| formula | symmetry | case | theory | remark | result | observed |
|---|---|---|---|---|---|---|
| Au2BrCl | Pmma | gap: HSE06, wavelength: 589, thickness: 500 | r2SCAN+rVV10 with independent particles and HSE06's gap, where absorption reaches 1 per μm | by direct transitions alone, 0.48 eV above the indirect gap | photon energy at which the absorption coefficient reaches 1 μm⁻¹ 3.02 eV | - |
| MoMnB2 | Amm2, No. 38 | - | PBEsol, Reuss's bound at 300 K | - | PBEsol Reuss bulk modulus K_R at room temperature 279.9 GPa | - |
| La2BeO4 | P21/c | - | r²SCAN | - | electronic contribution to the dielectric constant 4.51; minimum optical phonon frequency at q = 0 67 cm-1; top of the phonon spectrum at Γ with the LO–TO correction applied 864 cm-1; mean polar phonon frequency 145 cm-1 | - |
| ReSeS | F-43m | - | HSE | - | calculated band-gap energy 1.08 eV | ReSeS (alloy, P-1): optical gap 1.39 eV (exciton peak in optical absorption) |
| BaAlH4Br | R3m, No. 160 | - | r²SCAN | - | mass per unit volume 2.96 g/cc; energy relative to competing phases 89 meV/atom; E_coh per atom 3.03 eV atom⁻¹ | - |
| NdInO3 | Pnma, No. 62 | - | r²SCAN | - | bulk modulus B_0 164 GPa | - |
| NaTiO(AsO4) | Cc | - | at 0 K, PBEsol | - | max. clamped EO coefficient r_ij 42.64 pm/V; maximum clamped electro-optic figure of merit n³r 455.7 pm/V; max. n³r^S/ε (ε parallel to the field) 18.99 pm/V | - |
| B2 PtAl | - | - | r2SCAN+rVV10 | - | E_f -0.98 eV atom⁻¹ | PtAl (P213): formation enthalpy -47.95 kcal/mol, or -1.04 eV/atom (298 K) |